Computed values

Calculations on Ag3Sb [Pmm2, no. 25] (+1.6% uniaxial strain along [100], other dimensions held) with r2SCAN yield a density of states within about 0.2 eV of the Fermi energy of 0.285 states/eV per atom, a ⟨vF⟩ of 8.905 10⁵ m/s, an elastic strain energy of 1.575 meV atom⁻¹ and an axial stress under uniaxial loading (tensile positive) of 1.543 GPa. Calculations on MoReS3Te [P3m1, no. 156] with PET-OMat-S (machine-learned potential) (remark: doubtful: it includes the strain energy of another functional's geometry) yield a ΔHf of -0.37 eV/atom. With Stillinger-Weber (force field), we obtain for CdHgSeTe [P3m1, no. 156] (-2% biaxial strain in the (0001) plane) an elastic strain energy of 6.687 meV atom⁻¹ and a mean in-plane stress (negative in compression) of -1.736 GPa. With r2SCAN, we obtain for Mo3InS3 [P63/m] a computed energy gap of 0.00 eV. With r2SCAN, we obtain for HfMo2N3 [C2/m] (C2/m order with 50% unlike pairs) a ΔHf of -0.87 eV/atom. With SevenNet-l3i5 (machine-learned potential), we obtain for Mo2Ag2Cu [I4mm, no. 107] (+4.5% shear strain between [100] and [001]) an elastic strain energy of 8.354 meV atom⁻¹ and a τ_shear of 3.850 GPa. With PBEsol, we obtain for cubic lead titanate a ΔHf of -2.35 eV/atom. When PbTiO3 (P4mm) is measured, the formation enthalpy is -1194 kJ/mol, or -2.476 eV/atom (298 K, Kubaschewski's thermochemical tables). With PET-OMat-S (machine-learned potential), we obtain for Al6P2As3Sb [P3m1, no. 156] a volume of 18.7 A^3/atom.